Simulation summary

crystal  symmetry  case  measured  theory  remark  result
InAlGa2O4  No. 166  (1+1) SL  -  mBEEF  -  N(E) within ~0.4 eV of EF 0.072 states/eV per atom
tetragonal SiS2  I-42d  -  SiS2 (Ibam): formation enthalpy = -250 kJ/mol, or -0.88 eV/atom (298 K, thermochemical tables)  PET-OMat-S (machine-learned potential)  -  heat of formation -0.6 eV atom⁻¹
MgBaPH  No. 156  -  -  LDA  doubtful: it includes the strain energy of another functional's geometry  heat of formation -1.0 eV atom⁻¹
Bi2PbSnO4Cl2  No. 38  -  -  LDA  doubtful: it includes the strain energy of another functional's geometry  heat of formation -1.5 eV atom⁻¹
SnHfTe4  No. 156  (1+1) SL  -  HSE06  -  N(E) within ~0.4 eV of EF 0.205 states/eV per atom
CuNi5Sb2  No. 166  -  -  PET-OMat-S (machine-learned potential)  -  volume per atom 13 Å³/atom
NiCuCo4Ru6  No. 156  (1+1) SL  -  MACE-MPA-0 (machine-learned potential)  -  second-order elastic constant C44 90.12 GPa; Voigt-Reuss-Hill Poisson ratio ν_VRH 0.283; polycrystalline P-wave velocity 6.044 km/s; vt (polycrystal) 3.325 km/s; Debye temperature from elastic constants 472.3 K
AgAuNiRhMg4  No. 166  (2+2) SL  -  PET-OMat-S (machine-learned potential)  -  modulus of rigidity (Hill average) 22.36 GPa; E_Hill 61.67 GPa; second-order elastic constant C11 144.9 GPa; second-order elastic constant C12 65.88 GPa; second-order elastic constant C13 48.69 GPa; second-order elastic constant C33 147.3 GPa